First-principles data

crystal, space group, case, observed, functional, remark, volume [Å³ per atom]
4H-ZnS, P63mc, -, "volume = 19.81 Å³/atom (4-layer polytype, diffraction)", DFT (LDA), -, 18.7
rhombohedral HgZnSe2, R3m, +1.6% (11-20) biaxial strain, -, PET-MAD-S 1.6 (machine-learned potential), -, 26.6
orthorhombic WTi3Si4, Pmm2, at p = 4 GPa, -, DFT-r2SCAN, -, 14.4
cubic Pb2SrIrO6, Fm-3m, at p = 6 GPa, -, CHGNet 0.3.0 (machine-learned potential), -, 14.9
monoclinic Li2TiO3 (lithium metatitanate), C2/c, -, -, rigid-ion Morse (force field), -, 8.9
monoclinic Sc4GaN5, C2/m, -, -, PET-MAD-S 1.6 (machine-learned potential), -, 10.9
tetragonal ZrSiS (zirconium silicon sulfide), P4/nmm, +0.8% axial strain in the [100] direction, unstrained ZrSiS (P4/nmm): volume = 16.86 Å³/atom (diffraction), PET-MAD-S 1.6 (machine-learned potential), -, 17.1
rhombohedral PbSn, R-3m, starting from the R3m structure, -, r2SCAN+rVV10, -, 30.4
rhombohedral Ti2VTa2C5, R-3m, +0.75% (0001) biaxial strain, -, DFT-r2SCAN, -, 10.4
Ga4PAsSb2, Ama2, -, -, DFT (LDA), -, 24.1
PtAg, P4/mmm, -, -, DFT (LDA), -, 15.3
cubic Mg3NCl3, Pm-3m, -, -, PW91+U, -, 17.0
cubic Hf4Co7Ge6, Im-3m, +1.2% (110) biaxial strain, -, PET-OMat-S (machine-learned potential), -, 14.4
orthorhombic BaSiO3 (barium metasilicate), Amm2, -2% (001) biaxial strain, -, rigid-ion Morse (force field), -, 13.0
orthorhombic Sr2RuO2S2, Imm2, -, -, DFT-PBE, -, 18.5
IrPtNi6Si8, Pm, -2.4% biaxial strain in the (001) plane, -, GFN1-xTB (tight binding), doubtful: it relaxed to a cell whose proportions differ from the given one's by over 8%, 14.2
4H-stannic selenide, -, -1.5% (0001) biaxial strain, unstrained SnSe2 (P-3m1): volume = 25.64 Å³/atom (diffraction), PBE+D3(BJ), -, 25.1
tetragonal Sn2GeSi, P-4m2, +0.5% (001) biaxial strain, -, MACE-MPA-0 (machine-learned potential), -, 27.9
orthorhombic Ag2InGaTe4, Ama2, +1% (001) biaxial strain, -, PET-OMAD-S (machine-learned potential), -, 32.0
orthorhombic AgNS2, Imm2, at p = 8 GPa, -, PBE+D3(BJ), -, 14.7
HfNbIr2O8, C2/m, +1% uniaxial strain along [001], -, SevenNet-0 (machine-learned potential), -, 11.9
cubic NbP (niobium monophosphide), Fm-3m, -, -, WC, -, 15.9
trigonal LiZr3Se6, P-3m1, -, -, PBE+D3(BJ), -, 22.2
monoclinic Hf2GeTiO8, Pm, -, -, DFT-PBEsol, -, 10.9
hexagonal Ta2NbWC4, P-6m2, -1% (0001) biaxial strain, -, MACE-MPA-0 (machine-learned potential), -, 11.1
Ag, R-3m, -, "Ag (Fm-3m): volume = 17.05 Å³/atom (293 K, diffraction)", DFT-PBEsol, -, 16.7
rhombohedral InGaZnO4 (indium gallium zinc oxide), R3m, -1.2% axial strain in the [0001] direction, -, DFT-PBEsol, -, 11.7
trigonal Mn3PtCo2Sb3, P3m1, -, -, DFT-PBEsol, -, 16.8
CSi9, Cm, -2.4% uniaxial strain along [001], -, Tersoff (force field), -, 17.3
NiCd2Al, Pm, -, -, DFT-PBEsol, -, 17.1
w-BN, P63mc, -, BN (F-43m): volume = 5.91 Å³/atom (diffraction), PET-MAD-S 1.6 (machine-learned potential), -, 5.9
hcp Ru, P63/mmc, at 8 GPa, Ru (P63/mmc) at ambient pressure: volume = 13.57 Å³/atom (diffraction), DFT-PBEsol, -, 13.0